At the HSE12+SOC level, a (010) slab of Cd₂ZnS₂Te [No. 44] (4.2 Å film) shows a calculated minimum direct band gap of 2.421 eV.
At the HISS level, a (100) slab of B₂NP [No. 115] (13.0 Å film) shows a calculated minimum direct band gap of 2.160 eV.
According to HISS, the (100) surface of γ-TeO2 [P212121] (4.3 Å film) has a calculated minimum direct band gap of 5.492 eV. In the lab, bulk TeO2 (alpha-TeO2 (paratellurite), P41212) shows a smallest direct gap of 3.79 eV (powder, diffuse reflectance spectroscopy).
At the HSEsol level, a (100) slab of ordered CdS₀.₅Te₀.₅ [No. 31] (13.1 Å film) shows a calculated minimum direct band gap of 2.090 eV.
According to hybrid DFT (HSE06), a (100) slab of MgAg₂GeTe₄ [No. 121] (9.5 Å film) has a calculated minimum direct band gap of 0.958 eV.
According to HISS, a (110) slab of half-Heusler NbCoGe (18.0 Å film) has a calculated minimum direct band gap of 0.553 eV.
At the DFT (r2SCAN) level, the (100) surface of CaCu2GeS4 [I-42m] (11.6 Å film) shows a calculated minimum direct band gap of 1.580 eV.
According to hybrid DFT (HSE06), a (100) slab of AgCd₂GaSe₄ [No. 121] (6.0 Å film) has a calculated minimum direct band gap of 2.125 eV. When bulk AgCd2GaSe4 (Pmn21) is measured, the band gap is 1.7 eV (293 K, optical absorption edge).
According to HSEsol, a (112̄0) surface slab of Rb₄BeP₂ (about 9 Å thick (on the ordered crystal's own axes), with Mg for the outermost Be) has a calculated minimum direct band gap of 0.875 eV.
At the hybrid DFT (HSE06) level, ordered Cd₀.₅Zn₀.₅Te [No. 26] shows a calculated minimum direct band gap of 1.766 eV.
According to HSE06+D3, a sheet of Hf3S4Se2 [P31m] (1 layer) has a calculated minimum direct band gap of 2.545 eV.
According to HISS, the (010) surface of SrCa4O5 [C2/m] (3.4 Å film) has a calculated minimum direct band gap of 3.940 eV.
At the HISS level, a (100) slab of Ag₂S₃ [No. 43] (9.0 Å film) shows a calculated minimum direct band gap of 2.038 eV.
According to hybrid DFT (HSE06), a two-dimensional structure of Pb₂GeBr₆ [No. 162] (1 layer) has a calculated minimum direct band gap of 3.373 eV.
At the HSE12s level, a (101̄0) slab of Li₃LaAs₂ [No. 164] (7.5 Å film) shows a calculated minimum direct band gap of 0.996 eV.
At the HISS level, a (110) slab of Cs₂RbGaF₆ [No. 225] (12.9 Å film) shows a calculated minimum direct band gap of 7.970 eV.
At the r2SCAN+D3(BJ)-ATM level, a two-dimensional structure of Li₂TeCl₆ [No. 162] (2 layers) shows a calculated minimum direct band gap of 3.152 eV.
At the HISS+SOC level, a (001) surface slab of ZrS₂ (zirconium disulphide) (about 13 Å thick, with O for the outermost S) shows a calculated minimum direct band gap of 1.731 eV.
At the DFT (PBEsol) level, the (001) surface of clinopyroxene CaZnGe2O6 [C2/c] (5.2 Å film) (remark: doubtful: this method may have relaxed the cell to another structure than the given one) shows a calculated minimum direct band gap of 2.447 eV.
At the DFT (LDA) level, a two-dimensional structure of AlBiSe [No. 11] (2 layers) shows a calculated minimum direct band gap of 1.012 eV.
According to HISS+SOC, a (112̄0) slab of BiInO₃ (bismuth indate) [No. 161] (11.7 Å film) has a calculated minimum direct band gap of 3.984 eV.
At the HISS level, a (010) slab of Sr₂SbSnP [No. 11] (13.2 Å film) shows a calculated minimum direct band gap of 0.897 eV.
According to r2SCAN+D3(BJ)-ATM, the (010) surface of MgZnTe2 [Pna21] (13.3 Å film) has a calculated minimum direct band gap of 2.846 eV.
According to DFT (PBEsol), BaO [P63/mmc] has a calculated minimum direct band gap of 2.161 eV. In the lab, BaO (NaCl type, Fm-3m) shows a smallest direct gap of 3.98 eV (single crystal, 2 K, direct gap at X point).
According to HISS, a two-dimensional structure of LiTlCl₄ [No. 12] (1 layer) has a calculated minimum direct band gap of 4.160 eV.
According to hybrid DFT (HSE06), the (001) surface of CaMgTaN3 [P21/m] (7.7 Å film) has a calculated minimum direct band gap of 2.593 eV.
According to PBEsol+D3(BJ), a (010) surface slab of BeZnS₂ (about 7 Å thick ({110} on the underlying cubic axes), with Se for the outermost S) has a calculated minimum direct band gap of 3.142 eV.
According to hybrid DFT (HSE06), Pb₄SnTe₅ [No. 139] has a calculated minimum direct band gap of 0.869 eV. Measurements on Pb0.8Sn0.2Te (alloy, Fm-3m) find a band gap of 0.21 eV (300 K, p-type, near-surface region, from extrapolation of capacitance curve, electrolyte capacitance-voltage).
According to hybrid DFT (HSE06), the (010) surface of MgCd4Se2Te3 [Cm] (4.5 Å film) has a calculated minimum direct band gap of 2.927 eV.
At the hybrid DFT (HSE06) level, Cs2AgCuBr6 [I4/mmm] shows a calculated minimum direct band gap of 0.854 eV.
According to DFT (r2SCAN), a (112̄0) slab of CaMg₂S₃ [No. 164] (9.4 Å film) has a calculated minimum direct band gap of 2.450 eV.
According to HSEsol, a (001) film of YScSb2 (about 8 Å thick ({110} on the underlying cubic axes), with As for the outermost Sb) has a calculated minimum direct band gap of 0.915 eV.